Computed values

* GaNd [Cmcm]: PBEsol net spin moment 1.9 μB/atom
* TaNbN2 [P3m1]: PET-MAD-S 1.6 (machine-learned potential) (remark: without LO-TO splitting) highest Γ-point phonon frequency 703 cm-1
* Sn₄C₃Ge [P3m1], -1.5% (112̄0) biaxial strain: PW91 atomic volume 19 A^3/atom
* B2 NiMn [Pm-3m]: r2SCAN electronic density of states near the Fermi level (within about 0.2 eV) 0.572 states/eV per atom, mean Fermi velocity ⟨vF⟩ 4.007 10⁵ m/s, spin polarization P close to the Fermi level -44.57 %, largest local spin magnetic moment μ_spin 3.665 μ_B
* cubic perovskite strontium hafnate: PBEsol cell parameter a 4.106 Å, mass density 7.536 g/cm3, average distance from each atom to its closest neighbor 2.223 Å, shortest distance between hafnium and a neighbouring atom 2.053 Å; vs observed: a = 4.08 Å (E2_1 (perovskite type)); SrHfO3 (perovskite): density = 7.74 g/cm³ (from unit-cell volume)
* GaAlSe3 [C2/m]: PBE+D3(BJ) (remark: doubtful: it includes the strain energy of another functional's geometry) ΔHf -0.6 eV atom⁻¹
* AlIn₂ScO₆ [P6̄m2]: r2SCAN+rVV10 GH 76.42 GPa, E_Hill 202.2 GPa, stiffness matrix element C11 290.9 GPa, stiffness matrix element C12 171.9 GPa, stiffness matrix element C13 122.9 GPa
* SnZrPb₂O₆ [P4mm]: PBEsol lowest zone-centre optic mode frequency (negative when imaginary) -77.38 cm-1, mean high-frequency relative permittivity 6.083, orientationally averaged refractive index in the long-wavelength limit 2.466, ne − no -0.086
* Nb₃TaS₄Se₄ [P3m1]: PET-MAD-S 1.6 (machine-learned potential) (remark: doubtful: it includes the strain energy of another functional's geometry) ΔHf -1.1 eV atom⁻¹
* Si₉C [Imm2]: PBEsol atomic volume 18 A^3/atom
* V₂NiRb₄O₆ [C2/m]: PBE+U cell parameter a 9.852 Å, unit-cell parameter b 6.498 Å, unit cell dimension c 8.293 Å, conventional unit-cell parameter β 91.90 °
* NiCo₄Si₁₀ [R3̄m]: PBE electronic density of states near the Fermi level (within about 0.4 eV) 0.292 states/eV per atom
* InScGeO [R3̄m]: r2SCAN mass density 5.518 g/cm3, average distance from each atom to its closest neighbor 2.339 Å, cell parameter a 3.894 Å, unit cell dimension c 34.16 Å, In-site bond distance averaged over the first neighbor shell 2.112 Å
* Hg₂PCl [P3m1]: PBE+D4 (remark: doubtful) mean Fermi velocity ⟨vF⟩ 3.664 10⁵ m/s
* potassium lutetium sulfide [R3̄m], -1.5% (101̄0) biaxial strain: PET-OMat-S+D3(BJ) (machine-learned potential) atomic volume 24 A^3/atom; vs observed: unstrained KLuS2 (R-3m): volume = 24.61 Å³/atom (301 K, diffraction)
* Pb₂ScSbO₆ [Imm2]: PBE cell parameter a 5.778 Å, unit-cell parameter b 8.187 Å, unit cell dimension c 5.889 Å, mass density 8.072 g/cm3, average distance from each atom to its closest neighbor 2.097 Å, minimum distance from Sb to its nearest neighbors 1.985 Å
* NiW [P4/mmm], biaxially strained by +1.6% in the (001) plane, cell otherwise fixed: rSCAN electronic density of states near the Fermi level (within about 0.2 eV) 0.852 states/eV per atom, mean Fermi velocity ⟨vF⟩ 4.275 10⁵ m/s, E_strain 12.67 meV atom⁻¹, average of the two in-plane principal stresses (tension taken as positive) 9.698 GPa
* CrMoC2 [P4/mmm], on the lattice of CrTaC2: revPBE bulk modulus K 215 GPa
* boron nitride [P6̄m2], +3% (0001) biaxial strain: LDA (remark: without LO-TO splitting) highest Γ-point phonon frequency 1230 cm-1; vs observed: unstrained BN (hexagonal, P63/mmc): highest zone-centre phonon = 1370 cm⁻¹ (Lorentz oscillator parameters from literature infrared data)
* NiCo₂Fe₃ [Cmmm], -0.75% (010) biaxial strain: PBE electronic density of states near the Fermi level (within about 0.2 eV) 1.017 states/eV per atom, spin polarization P close to the Fermi level -72.07 %, largest local spin magnetic moment μ_spin 2.732 μ_B, E_strain 1.418 meV atom⁻¹, average of the two in-plane principal stresses (tension taken as positive) -2.436 GPa
* rock salt rubidium hydride, biaxially strained by +1.5% in the (001) plane, cell otherwise fixed: r2SCAN theoretical bandgap 3.3 eV; vs observed: unstrained RbH (Fm-3m): band gap = 4.91 eV (powder, optical transmission)
* cinnabar-type mercury telluride: r2SCAN atomic volume 33 A^3/atom; vs observed: HgTe (F-43m): volume = 33.70 Å³/atom (diffraction)
* GaIn₂ScO₆ [P6̄m2], at 8 GPa: PET-OMat-S (machine-learned potential) atomic volume 12 A^3/atom
* ScGe₃B₃ [R3m]: PBEsol mass density 4.250 g/cm3, average distance from each atom to its closest neighbor 1.959 Å, cell parameter a 8.064 Å, unit cell dimension c 6.146 Å, mean distance between the germanium site and the 3 closest atoms 2.172 Å